Calculated properties

1. Ba2CdSb2 (space group Cmc21): SevenNet-0 (machine-learned potential) shear modulus (Hill average) 9.28 GPa, Young's modulus (Hill average) 24.80 GPa, Poisson's ratio (Hill average) 0.336, longitudinal speed of sound in a polycrystal 2.668 km/s, transverse speed of sound in a polycrystal 1.327 km/s, elastic Debye temperature 129.9 K
2. RuP4 (space group P21/c), on the lattice of CdP4: DFT (PBEsol) mean distance to the nearest neighbour 2.373 Å, mean distance from the Ru site to its 6 nearest neighbours 2.637 Å
3. trigonal LaNO₂Sc₂ (space group P-3m1): r2SCAN meta-GGA resistivity times mean free path, ρλ (along c) 33.07 10⁻¹⁶ Ω m²
4. L12 Pt₃V, [001] axis strained uniaxially by -3%: HISS (remark: without LO-TO splitting) highest zone-center phonon frequency 226 cm-1
5. tetragonal intermetallic HfPd₂Ag (space group P4/mmm): DFT (PBEsol) density of states within about 0.2 eV of the Fermi level 0.803 states/eV per atom, mean Fermi velocity 3.692 10⁵ m/s, elastic constant C11 234.0 GPa, elastic constant C12 103.5 GPa, elastic constant C13 164.2 GPa, elastic constant C33 201.5 GPa
6. orthorhombic bismuth metasilicate (Bi₂SiO₅) (space group Cmc2₁): DFT (PBEsol) lattice constant a 15.17 Å, lattice constant b 5.481 Å, lattice constant c 5.327 Å, density 7.888 g/cm³, mean distance to the nearest neighbour 1.904 Å; vs experimental value: a = 15.19, c = 5.314 Å (on the paper's own axes)
7. Sr2SI2 (space group P-3m1): HSE06+BSE refractive index at 589 nm with excitons 2.259
8. chalcopyrite BCuSe₂, -4.5% axial strain along [001] at fixed cross-section: WC computed band gap 1.07 eV
9. Au2Bi2O2SSe (space group P4mm): vdW-DF2 formation energy -0.62 eV/atom
10. delafossite CuLaO₂: DFT (PBEsol) (remark: without LO-TO splitting) highest zone-center phonon frequency 648 cm-1; vs experimental value: highest zone-centre phonon 652 cm⁻¹ (3-layer polytype, powder, Raman)
11. tetragonal Sc₂NbAlC (scandium niobium aluminum carbide) (space group P4/mmm): MACE-MPA-0 (machine-learned potential) (remark: without LO-TO splitting) highest zone-center phonon frequency 399 cm-1
12. tetragonal Br₂Cl₄Cs₂Sn (space group I4/mmm): DFT (PBEsol) bulk modulus 11 GPa
13. orthorhombic intermetallic Ti₂W (space group Cmcm): r2SCAN meta-GGA volume 16.5 Å³/atom
14. tetragonal intermetallic NiPt₂ (space group I4/mmm): HSE06 hybrid DFT density of states within about 0.2 eV of the Fermi level 0.360 states/eV per atom, spin polarisation near the Fermi level -20.29 %, largest spin moment on one atom 1.357 μB
15. rock-salt strontia (space group Fm-3m), +2.4% (110) biaxial strain, out-of-plane dimension fixed: HSE06 hybrid DFT computed band gap 4.72 eV; vs experimental value: unstrained SrO (Fm-3m): band gap 5.8 eV
16. trigonal Ge₁₂PbSi₃ (space group P3m1): SCAN volume 23.2 Å³/atom